Simulation summary

GGA-PBEsol gives RbTlInNbTe₄ in I222 a lowest optical phonon at the zone centre (negative if imaginary) of 17.40 cm⁻¹.
When NaCl (Fm-3m) is measured, the shear modulus is 14.8 GPa, the Young's modulus is 38 GPa (cubic, polycrystal, 293 K), the C11 is 46.8 GPa (rock salt, single crystal, bending and torsion), the C12 is 12.4 GPa (rock-salt, single crystal, 298 K) and the C44 is 12.8 GPa (B1 rocksalt, 300 K, earlier experiment). DFT-LDA predicts that rock-salt NaCl in Fm-3m has a shear modulus (Hill average) of 17.82 GPa, a Young's modulus (Hill average) of 45.15 GPa, an elastic constant C11 of 70.75 GPa, an elastic constant C12 of 13.02 GPa and an elastic constant C44 of 12.77 GPa.
MN15 predicts that Na2HgSe2 in I4/mmm (+0.8% biaxial strain in the (001) plane) has a theoretical band gap of 3.23 eV.
r2SCAN meta-GGA predicts that Al₄GaN₅ in Immm has a static dielectric constant of 21.6.
r2SCAN+rVV10 gives Pb₃Cl₃IBr₂ in R3 a formation energy of -1.26 eV/atom.
optB86b-vdW gives WVO₄ in Imm2 a magnetic moment of 0.34 μB/atom.
GGA-PBEsol predicts that Pb₇Si₃C₄ in R3m (remark: without LO-TO splitting) has a highest zone-center phonon of 1438 cm-1.
r2SCAN meta-GGA gives Mg₅ZnO₆ in P6̄m2 ((112̄0) plane strained biaxially by -1%) an energy relative to the unstrained cell of 1.414 meV/atom and a mean in-plane stress, positive in tension of -1.917 GPa.
GGA-PBEsol predicts that CdMgS₂ in Pmn2₁ (under uniaxial strain of -1.2% in the [001] direction) has a volume of 23.5 Å³/atom.
In the lab, unstrained PbTiO3 (tetragonal, P4mm) shows a density of 7.94 g/cm³ (calculated from crystal structure). r2SCAN meta-GGA gives tetragonal perovskite PbTiO₃ ((100) plane strained biaxially by +1%) a density of 7.505 g/cm³, a mean distance to the nearest neighbour of 1.981 Å, a shortest distance from O to its first shell of neighbours of 1.737 Å, a longest distance from O to its first shell of neighbours of 1.994 Å and a strain normal to the (100) plane of -0.744 %.
HSE06 hybrid DFT predicts that AgZn₂GaSe₄ in I4̄2m (+2.4% axial strain along [110] at fixed cross-section) (remark: without LO-TO splitting) has a highest zone-center phonon of 242 cm-1.
HSE06 hybrid DFT gives TaNi₂P₂ in P3̄m1 a volume of 13.3 Å³/atom.
evGW0@r2SCAN predicts that Na2HgCl4 in Cmmm has a theoretical smallest direct gap of 5.066 eV.
GGA-PBEsol gives CdMg₃STe₃ in R3m an electron effective mass of 0.17 m_e.
Measurements on BeTe (F-43m) find a highest zone-centre phonon of 461 cm⁻¹ (film, Raman scattering). GGA-PBEsol predicts that BeTe in F4̄3m (under uniaxial strain of -1% in the [001] direction) (remark: without LO-TO splitting) has a highest zone-center phonon of 474 cm-1.
SevenNet-l3i5 (machine-learned potential) predicts that Nb₃Ni in Pm3̄n has a lowest optical phonon at the zone centre (negative if imaginary) of 87.67 cm⁻¹.